First-principles data

Calculations on CaZnGe [P4/nmm] with GGA-PBEsol yield a compression modulus of 58 GPa. Calculations on Sc3Ni2Zn [P4/mmm] with GGA-PBEsol yield a volume of 16 Å3/atom. With r2SCAN+D3(BJ), we obtain for InAl2S3 [C2/m] a heat of formation of -0.9 eV atom⁻¹. With r2SCAN+D3(BJ), we obtain for Bi4Te4SeS [P2/m] a heat of formation of -0.4 eV atom⁻¹. Calculations on InGa5BAs7 [R3m] with GGA-PBEsol yield a volume of 22 Å3/atom. With GGA-PBEsol, we obtain for BeHg4S5 [I-4] a heat of formation of -0.4 eV atom⁻¹. Calculations on Ag8Al [I4/mmm] with HSE06 hybrid DFT yield a lowest zone-center optical phonon frequency (negative if imaginary) of 77.32 cm^-1. With r2SCAN meta-GGA, we obtain for stannic oxide [Fddd] a shear modulus (VRH average) of 54.99 GPa, a Young's modulus (Voigt–Reuss–Hill average) of 148.5 GPa, a maximum phonon frequency at Γ (simulation cell) of 756.4 cm^-1, a Voigt-Reuss-Hill Poisson ratio ν_VRH of 0.350, a longitudinal sound speed in the polycrystalline material of 6.251 km s⁻¹ and a polycrystalline transverse sound velocity of 3.002 km s⁻¹. Experimentally, SnO2 (P42/mnm) has a shear modulus of 98 GPa (polycrystal, ultrasonic), a Young's modulus of 233 GPa and a Poisson's ratio of 0.291 (polycrystal, 293 K). Experimentally, SnO2 (cassiterite, P42/mnm) has a longitudinal speed of sound of 6.95 km/s. Experimentally, SnO2 (rutile, P42/mnm) has a transverse speed of sound of 3.84 km/s. With PBEsol+DMFT, we obtain for TiFe2Co2Au [Imm2] ((001) plane strained biaxially by -1%) a calculated energy gap of 0.0 eV. With HSE06 hybrid DFT, we obtain for NiPdAg2O4 [P2/m] a calculated Eg^dir of 1.480 eV. Calculations on Ti3Au2NiGaAl2 [Amm2] (same cell size and shape as Ti3Rh2NiGaAl2) with HSE06 hybrid DFT yield a calculated energy gap of 0.0 eV. Calculations on Ca2Pb3O8 [C2/m] (at p = 10 GPa) with vdW-DF3-opt2 yield a volume of 14 Å3/atom.